vdW-DF-cx predicts that Ag12 Nb1 Sb2 Zr1 (I4/mmm) has an average DOS within approximately ±0.4 eV of the Fermi level of 0.683 states/eV per atom.

GGA-PBEsol predicts that Ag1 Tl5 (P4/mmm) has an average volume per atom of 26.3 Å^3/atom.

HSE gives Fe1 Ga1 Mn1 (Pnma) a calculated band-gap energy of 0.00 eV.

GLLB-SC predicts that MgCd4Zn3S8 (P3m1) (+1.6% uniaxial strain along [0001]) has a calculated band-gap energy of 2.45 eV.

DFT-LDA gives delta-SnAu (P6₃/mmc) an average DOS within approximately ±0.2 eV of the Fermi level of 0.321 states/eV per atom, an average vF of 11.45 10⁵ m/s, a Hill-averaged shear modulus GH of 24.32 GPa, a VRH Young's modulus of 67.53 GPa, a C11 of 120.5 GPa and a C12 of 95.47 GPa. Experimentally, SnAu (P63/mmc) has a Young's modulus of 71 GPa (δ, bulk specimen, resonance).

GGA-PBEsol predicts that BaRhAsO6 (P-31c) has a highest spin moment of any atom of 0.986 μB.

GGA-PBEsol gives Cu4 Mg1 Mn1 Zn2 (P4/mmm) (-3% biaxial strain in the (100) plane) an average volume per atom of 12.4 Å^3/atom.

r²SCAN predicts that Co1 Cu1 Ni1 (I4mm) has an average DOS within approximately ±0.2 eV of the Fermi level of 0.739 states/eV per atom, an average vF of 3.710 10⁵ m/s, a spin polarisation near the Fermi level of -57.53 %, a highest spin moment of any atom of 1.934 μB and an energy difference ΔE with respect to the P4/nmm phase of 56.25 meV/atom.

vdW-DF2 gives Sn2In2Te5 (P-3m1) a calculated band-gap energy of 0.00 eV.

HSE predicts that YbRuO3 (Pnma) has a highest spin moment of any atom of 0.976 μB.

HSE predicts that Ag3 Mn1 Ti4 (P4/mmm) has an average DOS within approximately ±0.2 eV of the Fermi level of 0.507 states/eV per atom, a spin polarisation near the Fermi level of -8.55 % and a highest spin moment of any atom of 1.129 μB.

SevenNet-l3i5 (machine-learned potential) gives 2H-MoSSe (remark: doubtful: it includes the strain energy of another functional's geometry) a ΔHf of -0.76 eV per atom.

PET-MAD-S 1.6 (machine-learned potential) gives InScPt2Ga2 (P-3m1) a ΔHf of -0.80 eV per atom.

r²SCAN predicts that Hg2Zn2S3Te (R3m) (+1% biaxial strain in the (11-20) plane) has an average volume per atom of 25.0 Å^3/atom.

MACE-MPA-0 (machine-learned potential) predicts that ZrPd3Ge2Si2 (Pm) (remark: doubtful: it relaxed to a cell whose proportions differ from the given one's by over 8%) has a Hill-averaged shear modulus GH of 27.13 GPa, a VRH Young's modulus of 75.04 GPa, a Poisson's ratio (Voigt–Reuss–Hill average) of 0.383, an aggregate compressional wave velocity VP of 4.324 km/s, a S-wave velocity of the polycrystalline material of 1.884 km/s and a θD from the mean sound velocity of 248.3 K.

PBEsol+SOC gives Cu3Nb2S8 (P-3m1) an average DOS within approximately ±0.4 eV of the Fermi level of 0.573 states/eV per atom, a highest spin moment of any atom of 0.162 μB and a largest orbital moment magnitude on any atom of 0.013 μB.

MS2 gives Ga1 O2 Sb1 Se1 (P4mm) (-1.5% biaxial strain in the (001) plane) an average volume per atom of 16.1 Å^3/atom.

HSE gives Ba3 Co1 Cu2 La6 (P3̄1m) a calculated band-gap energy of 0.00 eV.

r²SCAN gives Ni1 Si1 V1 (P6₃/mmc) an average DOS within approximately ±0.2 eV of the Fermi level of 0.867 states/eV per atom, a Hill-averaged shear modulus GH of 88.33 GPa, a VRH Young's modulus of 233.6 GPa, an energy difference ΔE with respect to the Pnma phase of 100.8 meV/atom, a Poisson's ratio (Voigt–Reuss–Hill average) of 0.323 and an aggregate compressional wave velocity VP of 7.226 km/s.

r²SCAN+D3(BJ)-ATM gives LiH4PCO3 (P21/c) (+2.4% uniaxial strain along [010]) an average volume per atom of 9.8 Å^3/atom. Experiment gives unstrained LiH4PCO3 (P21/c) a volume of 9.95 Å³/atom (85 K, diffraction).

r²SCAN+D3(BJ) predicts that Al1 Se2 (P1̄) has a density of 3.955 g/cc, an average nearest-neighbour interatomic distance of 2.358 angstrom, an a-axis lattice constant of 3.830 angstrom, a b of 5.451 angstrom, a unit-cell parameter c of 7.718 angstrom and a mean first-shell distance at the Se site of 2.412 angstrom.

DD-r²SCANH predicts that Al1 Ga4 N8 Sc1 Y2 (Amm2) (-3% uniaxial strain along [001], other dimensions held) has a calculated band-gap energy of 3.02 eV.

DSH gives C₄H₁₂Br₄FeP (F4̄3m) a magnetic moment of 0.23 μB per atom.

r²SCAN gives Ba2 K1 O6 Pt1 (P4/mmm) a density of 6.481 g/cc, an average nearest-neighbour interatomic distance of 2.217 angstrom, an a-axis lattice constant of 4.245 angstrom, a unit-cell parameter c of 8.601 angstrom and an avg. NN distance at the K site (4 neighbors) of 2.122 angstrom.

GGA-PBEsol predicts that ZrAlFe2Ir2Ga2 (P-4m2) has an average volume per atom of 13.6 Å^3/atom.

GGA-PBEsol gives Al4 As3 Ga1 N2 (I4̄m2) a θD from the mean sound velocity of 450.4 K.

MS1 gives ordered Sb₂S₀.₅Se₂.₅ (C2/m) (-2.4% biaxial strain in the (001) plane) an average DOS within approximately ±0.2 eV of the Fermi level of 0.181 states/eV per atom.

GW (G₀W₀@HSE06) predicts that chalcopyrite CuBSe₂ has a calculated lowest direct bandgap of 2.395 eV and an optical transition energy (median) of 5.864 eV.

PBEsol0 gives InCu7O4 (C2/m) a calculated band-gap energy of 1.83 eV.

GGA-PBEsol predicts that ordered NiGe₀.₅Si₀.₅ (Pmc2₁) (+1.6% uniaxial strain along [100]) has an average volume per atom of 12.5 Å^3/atom.

GGA-PBEsol predicts that Fe2PtAlC (P4/mmm) (on the lattice of Fe2NiAlC) has an average DOS within approximately ±0.2 eV of the Fermi level of 0.645 states/eV per atom, a spin polarisation near the Fermi level of -22.56 %, a highest spin moment of any atom of 0.403 μB, a magnetocrystalline anisotropy per atom (positive favours an easy axis over an easy plane) of 0.101 meV/atom, an E_MCA/V (easy axis positive) of 1.573 MJ/m³ and an orbital magnetic moment of the most magnetic element of -0.013 μB.

r²SCAN predicts that Ag1 Cu2 In4 (R3̄m) has an average DOS within approximately ±0.2 eV of the Fermi level of 0.346 states/eV per atom, a Hill-averaged shear modulus GH of 26.52 GPa, a VRH Young's modulus of 70.72 GPa, a C11 of 98.65 GPa, a C12 of 57.75 GPa and a C13 of 50.70 GPa.